First-principles data

At the LDA level, AlB2-type MnB$_{2}$ (space group P6/mmm) (uniaxial strain ε = +0.75% along [1$\bar{1}$00]) shows a magnetic moment of 0.00 μB per atom. In experiments on unstrained MnB2 (AlB2 type, P6/mmm), the saturation moment per atom is 0.0633 μB.

At the PBEsol level, ordered Mg$_{0.2}$Zn$_{0.8}$Se$_{0.6}$Te$_{0.4}$ (space group Cm) ((001)-plane biaxial strain: -2%) shows a calculated band gap of 1.16 eV.

At the PBEsol level, LaAgNiZn (space group R3m) shows a calculated band gap of 0.00 eV.

At the PBEsol level, Mg$_{5}$HgO$_{6}$ (space group P2/m) shows a bulk modulus of 152 GPa.

According to PBEsol+SOC, Eu$_{2}$O$_{2}$Se (space group P$\bar{3}$m1) (uniaxial strain ε = -1% along [11$\bar{2}$0]) has a magnetic moment of 2.39 μB per atom.

At the PBEsol+DMFT level, Ta$_{2}$Ti$_{3}$C$_{2}$N$_{3}$ (space group P3m1) shows a largest lasting moment of a d shell in the paramagnet of 0.231 μB, a largest instantaneous moment of a d shell of 1.454 μB and a mass enhancement of the quasiparticles of 1.170.

According to r2SCAN, WAs2 (space group C2/m) (+2.4% biaxial strain in the (010) plane) has a lattice constant a of 9.290 Å, a lattice constant b of 3.294 Å, a lattice constant c of 7.900 Å, a density of 10.53 g/cm³, a mean distance to the nearest neighbour of 2.574 Å and a shortest distance from As to its first shell of neighbours of 2.497 Å. When WAs2 (C2/m) is measured, a = 9.079, b = 3.318, c = 7.692 Å (on the paper's own axes).

According to LDA, GaAlBSb$_{3}$ (space group C222$_{1}$) has an electron effective mass of 0.27 electron masses.

At the LDA level, Hf$_{4}$IrAu (space group P4/mmm) (uniaxial strain ε = +1% along [001]) shows a volume of 18.6 Å³ per atom.

At the r2SCAN+D3(BJ)-ATM level, LaPtAlSi$_{2}$ (space group I4mm) shows a volume of 18.9 Å³ per atom.

According to r2SCAN, Sr$_{3}$Ti$_{2}$SnO$_{9}$ (space group P$\bar{3}$m1) has an electron effective mass of 1.30 electron masses.

At the HISS+SOC level, CaY$_{2}$P (space group R$\bar{3}$m) shows a density of states within about 0.2 eV of the Fermi level of 0.699 states/eV per atom and a mean Fermi velocity of 2.879 10⁵ m/s.